{"formula": "TmY15O24", "sg": "C2", "xc": "r2SCAN meta-GGA", "remark": "4f moments left out", "net magnetic moment [μB/atom]": 0.00}
{"formula": "Pb3Zn2O8", "sg": "C2/m", "xc": "r2SCAN meta-GGA", "net magnetic moment [μB/atom]": 0.00}
{"formula": "Pd6SnBi2", "sg": "Pnma", "xc": "r²SCAN+rVV10", "net magnetic moment [μB/atom]": 0.00}
{"formula": "SrCo2(AsO4)2", "sg": "P-3", "xc": "r²SCAN+U", "net magnetic moment [μB/atom]": 0.00}
{"formula": "LiSc3Cu8", "sg": "R3m", "xc": "r2SCAN meta-GGA", "net magnetic moment [μB/atom]": 0.00}
{"formula": "Ni4Si", "sg": "Cmmm", "xc": "r2SCAN meta-GGA", "remark": "the magnetic order is undecided", "net magnetic moment [μB/atom]": 0.19}
{"formula": "SrGaP", "sg": "Pnma", "xc": "r2SCAN meta-GGA", "net magnetic moment [μB/atom]": 0.00}
{"formula": "pyroxene CaZnGe2O6", "xc": "r2SCAN meta-GGA", "net magnetic moment [μB/atom]": 0.00}
{"formula": "La2GeS", "sg": "I41/amd", "xc": "r2SCAN meta-GGA", "net magnetic moment [μB/atom]": 0.00}
{"formula": "Cu2CdSnSeS3", "sg": "Cm", "xc": "HSE06 hybrid DFT", "net magnetic moment [μB/atom]": 0.00}
{"formula": "Sr2AuN", "sg": "Cmcm", "xc": "r2SCAN meta-GGA", "net magnetic moment [μB/atom]": 0.00}
{"formula": "CuAlTeS", "sg": "I212121", "xc": "HSE06 hybrid DFT", "net magnetic moment [μB/atom]": 0.00}
{"formula": "inverse Heusler Fe2CoGe", "xc": "r2SCAN meta-GGA", "net magnetic moment [μB/atom]": 1.47, "lab value": "saturation moment per atom 1.25 μB (polycrystal, 5 K, SQUID magnetometry at 5 T)"}
{"formula": "LiSrAs", "sg": "Pnma", "xc": "r2SCAN meta-GGA", "net magnetic moment [μB/atom]": 0.00}
{"formula": "Gd4Te7", "sg": "Pban", "xc": "r2SCAN meta-GGA", "remark": "the magnetic order is undecided", "net magnetic moment [μB/atom]": 0.00}
{"formula": "dibarium nitride", "sg": "R-3m", "xc": "optB86b-vdW", "net magnetic moment [μB/atom]": 0.00}
{"formula": "SnSi3", "sg": "P-4m2", "xc": "r2SCAN meta-GGA", "net magnetic moment [μB/atom]": 0.00}
{"formula": "cobaltite (cobalt sulfarsenide)", "xc": "r²SCAN+rVV10", "net magnetic moment [μB/atom]": 0.00}
{"formula": "MgHgTe2", "sg": "I-42d", "xc": "r²SCANh", "net magnetic moment [μB/atom]": 0.00}
{"formula": "monoclinic calcium gallate", "xc": "r²SCANh", "net magnetic moment [μB/atom]": 0.00}
{"formula": "LaCu3Ru4O12", "sg": "Im-3", "xc": "r2SCAN meta-GGA", "net magnetic moment [μB/atom]": 0.20}
{"formula": "YZr3Al8", "sg": "R3m", "xc": "r2SCAN meta-GGA", "remark": "the magnetic order is undecided", "net magnetic moment [μB/atom]": 0.04}
{"formula": "Ba3BiO", "sg": "P63/mmc", "xc": "r2SCAN meta-GGA", "remark": "the magnetic order is undecided", "net magnetic moment [μB/atom]": 0.15}
{"formula": "SrZnSb2", "sg": "Pnma", "xc": "r²SCAN+rVV10", "net magnetic moment [μB/atom]": 0.00}
{"formula": "LaNi2GeAs", "sg": "P4/nmm", "xc": "r2SCAN meta-GGA", "net magnetic moment [μB/atom]": 0.00}
{"formula": "ScGaN2", "sg": "Pna21", "xc": "r2SCAN meta-GGA", "net magnetic moment [μB/atom]": 0.00}
{"formula": "Ti2Pd3", "sg": "Cmcm", "xc": "r2SCAN meta-GGA", "net magnetic moment [μB/atom]": 0.00}
{"formula": "DyTiO3Cl", "sg": "C2/m", "xc": "r²SCAN+rVV10", "remark": "4f moments left out", "net magnetic moment [μB/atom]": 0.00}
{"formula": "TbSnTe", "sg": "P4/nmm", "xc": "r2SCAN meta-GGA", "remark": "4f moments left out", "net magnetic moment [μB/atom]": 0.00}
{"formula": "Ga3S", "sg": "R-3m", "xc": "r²SCAN+rVV10", "net magnetic moment [μB/atom]": 0.00}
{"formula": "ReGe2", "sg": "C2/m", "xc": "r2SCAN meta-GGA", "net magnetic moment [μB/atom]": 0.00}
{"formula": "potassium trisulfide", "sg": "Cmc21", "xc": "r²SCAN+rVV10", "net magnetic moment [μB/atom]": 0.00}